First-principles data

EuPd2As2 (I4/mmm, tetragonal) by DFT (r2SCAN) -> largest atomic moment 6.80 μB, magnetisation 0.00 T, size of the spin polarisation at Fermi level 0.0 %, lead of parallel spins over the best other order -11 meV per magnetic atom
NaSc(CN2)2 (Pbcn, orthorhombic) by hybrid DFT (HSE06) -> theoretical least direct gap 4.51 eV
CuVO3 (C2/m, monoclinic) by r2SCAN+U -> density 3.96 g/cm³
Rh3Pt2In6 (P4/mmm) by DFT (PBE) -> formation energy -0.4 eV per atom
BaFeO2F (Imma, orthorhombic) by DFT (r2SCAN) -> largest atomic moment 3.66 μB, magnetisation 0.00 T, lead of parallel spins over the best other order -363 meV per magnetic atom [lab value: BaFeO2F (6H hexagonal perovskite, P63/mmc): ordered moment 3.32 μB (for Fe, 300 K, neutron powder diffraction)]
LaHCl2 (P63/mmc, hexagonal) by r2SCAN+rVV10 -> volume 23 Å³ per atom
TiTcO4 (P-421m, tetragonal) by DFT (r2SCAN) -> formation energy -2.5 eV per atom
YScGe (R3m) by DFT (r2SCAN) -> largest atomic moment 0.04 μB, magnetisation 0.02 T, size of the spin polarisation at Fermi level 54 %, lead of parallel spins over the best other order 10 meV per magnetic atom
CsAgBr2 (Cmcm, orthorhombic) by optB86b-vdW -> net magnetic moment 0.0 μB per atom
EuCr2SiB5 (Imm2, orthorhombic) by DFT (PBE) -> largest atomic moment 6.46 μB, magnetisation 0.00 T, size of the spin polarisation at Fermi level 0.0 %, lead of parallel spins over the best other order -7 meV per magnetic atom
AgCu2I3 (Cmme) by hybrid DFT (HSE06) -> theoretical least direct gap 2.59 eV
NaCuSnSe2 (P4/nmm, tetragonal) by hybrid DFT (HSE06) -> theoretical least direct gap 0.67 eV
Rb2NiFeO4 (C2, monoclinic) by r2SCAN+U -> formation energy -1.5 eV per atom
MoO(OH) (P21, monoclinic) by hybrid DFT (HSE06) -> theoretical band gap 2.6 eV
NaVW2O8 (P2, monoclinic) by DFT (r2SCAN) -> theoretical least direct gap 0.95 eV
NiCr2S2Cl4 (C2/m, monoclinic) by r2SCAN+rVV10 -> volume 20 Å³ per atom